First-principles data

| Compound | Symmetry | System | expt. | Functional | Result |
|---|---|---|---|---|---|
| hexagonal BiLi | P63/mmc | - | - | WC | Fermi-surface average of vF 6.533 10⁵ m/s |
| CoTiCl6 | R-3 | on the lattice of MnTiCl6 | - | DFT (LDA) | maximum atom-resolved spin moment 2.435 μ_B |
| tetragonal Pb4GeS5 | I4 | (001)-plane biaxial strain: -0.8% | - | DFT-HSE06 | theoretical energy band gap 1.0 eV |
| tetragonal YSbS | P4/nmm | - | - | DFT-PBEsol | mass density 5.833 g cm⁻³; mean nearest-neighbor separation 2.762 Å; a 4.030 Å; unit-cell edge length c 8.510 Å; mean distance d_avg of the 2 nearest atoms from the Sb site 2.849 Å |
| monoclinic InBi2O4F | C2/m | +1.6% biaxial strain parallel to (001), zero out-of-plane strain | - | DFT-PBEsol | median energy of optical transitions 5.921 eV; energy relative to the unstrained structure 4.283 meV/atom; direction-averaged in-plane stress σip (positive for tension) 3.696 GPa |
| cubic Ag2Li | Fd-3m | - | - | DFT (LDA) | bulk modulus B 77 GPa |
| TiAuTl2 | P4/mmm | - | - | SCAN+rVV10 | near-Fermi-level density of states (DOS, window half-width ≈ 0.2 eV) 0.522 states/eV per atom; Fermi-surface average of vF 4.505 10⁵ m/s |
| tetragonal CsO2 | I4/mmm | - | a = 4.477, c = 7.35 Å (293 K, diffraction), density = 3.77 g/cm³ (292 K, pycnometry in toluene) | DFT-r2SCAN | a 4.371 Å; unit-cell edge length c 7.251 Å; mass density 3.954 g cm⁻³; mean nearest-neighbor separation 1.879 Å; minimum distance from O to its nearest neighbors 1.342 Å; longest O bond length in the first coordination shell 1.342 Å |
| tetragonal Cu2PtMn | P4/mmm | - | - | mTASK | near-Fermi-level density of states (DOS, window half-width ≈ 0.2 eV) 0.183 states/eV per atom; Fermi-surface average of vF 8.647 10⁵ m/s; DOS spin polarization near EF -4.69 %; maximum atom-resolved spin moment 4.334 μ_B |
| VTi2Si2C5 | P3m1 | on the lattice of NbTi2Si2C5 | - | MACE-MPA-0 (machine-learned potential) | isotropic shear modulus μ (Hill approximation) 68.44 GPa; Hill-averaged Young's modulus 174.5 GPa; elastic constant C11 268.3 GPa; elastic constant C12 103.8 GPa; elastic constant C13 64.01 GPa; elastic constant C33 189.8 GPa |
| tetragonal PtTi8 | I4/mmm | - | - | DFT-r2SCAN | mass density 6.430 g cm⁻³; mean nearest-neighbor separation 2.755 Å; a 9.815 Å; unit-cell edge length c 3.099 Å; mean distance d_avg of the 14 nearest atoms from the Ti site 2.971 Å |
| tetragonal Cu4Pd5 | I4/mmm | (100)-plane biaxial strain: -2% | - | DFT (LDA) | near-Fermi-level density of states (DOS, window half-width ≈ 0.2 eV) 0.774 states/eV per atom |